First-principles data

rev-vdW-DF2 predicts that Al4 Ge1 Pt1 [P4/mmm, no. 123] has a formation energy per atom of -0.46 eV per atom.

DFT-r2SCAN predicts that Hf3 S8 Sr2 [C2/m, no. 12] (P = 6 GPa) has a V/N of 23.4 Å³/atom.

DFT-PBEsol predicts that monoclinic Ba2BiTaO6 ([001] axis strained by +2%, remaining dimensions unchanged) has a wavenumber of the lowest-lying optical phonon at the Brillouin zone centre (negative if imaginary) of 60.56 1/cm, an average high-frequency dielectric constant of 5.703 and a static refractive index n(0) averaged over directions of 2.388.

SCAN+rVV10 predicts that ordered In0.5Ga1.5S2Te [P1, no. 1] has a formation energy per atom of -0.60 eV per atom.

PET-OMAD-S+D3(BJ) (machine-learned potential) predicts that Sr2SI2 [P-3m1] has a K0 of 24 GPa.

r2SCAN+D3(BJ) gives ordered PtSe1.5Te0.5 [P3m1, no. 156] a lattice parameter a of 3.820 angstrom, a cell parameter along the c axis of 10.29 angstrom, a theoretical density of 9.635 g/cm^3, a mean NN distance of 2.558 angstrom, a shortest Se–neighbor distance in the first coordination shell of 2.534 angstrom and a longest Se bond length in the first coordination shell of 2.560 angstrom.

DFT-HSE06 gives InB3SbAs3 [Pm] a formation energy per atom of 0.16 eV per atom.

PET-OMat-S (machine-learned potential) gives Al4 Sc1 Ti1 [F-43m, no. 216] a longitudinal sound velocity vl (polycrystalline) of 7.982 km s⁻¹, an isotropic aggregate VS of 4.990 km s⁻¹ and a Debye temperature ΘD from the average sound velocity of 634.6 K.

DFT-PBEsol gives EuCuSF [P4/nmm] (remark: without LO-TO splitting) an ω_max(Γ) of 322 1/cm.

DFT-PBEsol gives Ru4Al3In9 [P1] (+2.4% biaxial strain in the (001) plane, other dimensions held) a wavenumber of the lowest-lying optical phonon at the Brillouin zone centre (negative if imaginary) of 48.26 1/cm.

PBEsol+DMFT gives cobalt diantimonide [I4/mcm, no. 140] a largest screened d-shell local moment in the paramagnetic phase of 0.254 μ_B, a largest unscreened (instantaneous) d-shell local moment of 1.412 μ_B and a QP mass enhancement of 1.380.

DFT-r2SCAN gives Ag1 F6 Ga1 Sn1 [P312, no. 149] (-3% (11-20) biaxial strain) (remark: without LO-TO splitting) an ω_max(Γ) of 522 1/cm.

DFT-PBEsol gives zirconium germanate [I4_1/amd, no. 141] (+0.5% (001) biaxial strain) a V/N of 11.8 Å³/atom. Experimentally, unstrained ZrGeO4 (I41/a) has a volume of 10.41 Å³/atom (diffraction).

mBEEF gives Cd1 Pb3 S3 Se1 [Pmmm, no. 47] a formation energy per atom of -0.52 eV per atom.

DFT-PBEsol predicts that Ba2 Bi1 O6 Sn1 [Fm-3m, no. 225] has a wavenumber of the lowest-lying optical phonon at the Brillouin zone centre (negative if imaginary) of -102.1 1/cm.

MS-B86bl predicts that PtGe2 [Pnnm] has a V/N of 17.5 Å³/atom. As measured, PtGe2 (Pnnm) has a volume of 17.39 Å³/atom (diffraction).